First-principles data

crystal & symmetry & system & functional & remark & result & lab value \\
\hline
VNb$_2$CN$_2$ & No. 187 & Bi-on-vanadium substitution (Bi$_\text{V}$), sublattice concentration 1/4 & r2SCAN & - & mean density of states in a window of roughly ±0.4 eV centred on E$_F$ 0.455 states/eV per atom & - \\
WMoSe$_2$Te$_2$ & No. 187 & - & r²SCAN+rVV10 & - & ΔE$_f$ -0.42 eV/atom & - \\
B20 RuGe & No. 198 & (001) face, 4.8 Å thick & LDA & doubtful: it includes the strain energy of another functional's geometry & γ$_{surf}$ 1.65 J m⁻² & - \\
Pb$_3$GeTeSe$_3$ & No. 8 & - & PBEsol0 & doubtful: it includes the strain energy of another functional's geometry & E$_{mix}$ (ref. Ge$_4$TeSe$_3$ and Pb$_4$TeSe$_3$, both R3m) -17.16 meV atom⁻¹ & - \\
TaAs$_2$ & No. 12 & (100) face, 12.3 Å thick & HSE06 & - & theoretical energy gap 0.00 eV & - \\
ScVSi$_4$ & No. 22 & (110) face, 6.2 Å thick & PBEsol & - & γ$_{surf}$ 2.04 J m⁻² & - \\
W$_3$MoSi$_8$ & No. 65 & (010) face, 7.9 Å thick & r2SCAN & - & γ$_{surf}$ 2.56 J m⁻² & - \\
PtZnSn2 & P-3m1 & (10-10) surface, 11.4 Å film & PBEsol & - & mean density of states in a window of roughly ±0.2 eV centred on E$_F$ 0.460 states/eV per atom & - \\
CoCrFeO$_4$ & No. 74 & - & PBE+U & not the ground state & net magnetic moment μ 1.57 μ_B/atom & CoCrFeO4 (spinel, Fd-3m): saturation moment per atom = 0.143 μB \\
HfTiV$_2$O$_8$ & No. 71 & - & SevenNet-l3i5 (machine-learned potential) & - & transverse acoustic velocity v$_T$ in polycrystalline form 3.953 km s⁻¹; Θ$_D$ (elastic) 593.1 K & - \\
RuCuAl2 & P4/mmm & (110) surface, 8.7 Å film & PBEsol & doubtful: it includes the strain energy of another functional's geometry & γ$_{surf}$ 1.88 J m⁻² & - \\
TiTaMo$_2$Si$_8$ & No. 21 & Ga-on-Si substitution (Ga$_\text{Si}$) (next to 3 Mo, 5 Si, 1 Ta and 1 Ti), 6.25% Ga doping & vdW-DF-cx & - & mean density of states in a window of roughly ±0.4 eV centred on E$_F$ 0.373 states/eV per atom & - \\
rock-salt ScSe & Fm-3m & (001) surface, 21.6 Å film & PBEsol & - & WF 3.20 eV & - \\
Mn$_2$NiCuSb$_2$ & No. 115 & - & PBE & - & net magnetic moment μ 1.43 μ_B/atom & - \\
β-Ga2O3 & C2/m & (100) surface, 6.0 Å film & LDA & - & electron affinity 5.23 eV & electron affinity = 4 eV (single crystal, (100) face, photoemission spectroscopy) \\
BiSbSeTe$_2$ & No. 12 & 2D slab, 1L & PBE+D3 & - & theoretical energy gap 0.72 eV & - \\
WNbO$_4$ & No. 65 & (010) face, 14.1 Å thick & r2SCAN & - & mean density of states in a window of roughly ±0.2 eV centred on E$_F$ 0.434 states/eV per atom & - \\
Mn$_2$Fe$_2$Co & No. 12 & (100) face, 11.5 Å thick & PBEsol & - & γ$_{surf}$ 3.26 J m⁻² & - \\
rock-salt HfC & Fm-3m & Cl substituting for C, 1 in 16 & PBE & - & mean density of states in a window of roughly ±0.4 eV centred on E$_F$ 0.202 states/eV per atom & - \\
Nb6CN2 & P-3m1 & neutral N vacancy, 36-atom cell, from the pure elements & MACE-MPA-0 (machine-learned potential) & - & ΔE$_f$ 2.56 eV & - \\
CdSb$_4$ & No. 14 & (001) face, 4.5 Å thick & PET-OMat-S (machine-learned potential) & - & γ$_{surf}$ 0.24 J m⁻² & - \\
niccolite (NiAs) & - & (11$\bar{2}$0) face, 9.1 Å thick & PBE & - & mean nearest-neighbor separation 2.363 Å; vertical distance between the film's topmost and bottommost nuclei 7.348 Å; shortest interatomic distance d$_{min}$ 2.293 Å & - \\
rock-salt PbSe & No. 225 & neutral Pb self-interstitial (Pb$_\text{i}$), 32-atom host supercell & r²SCAN+rVV10 & doubtful & total magnetic moment per cell 0.500 μB; maximum spin magnetic moment on a single atom 0.038 μB & - \\
BN & No. 187 & 2D slab, 3 layers thick & PBE0@PBE & - & VBM depth below vacuum 6.96 eV & - \\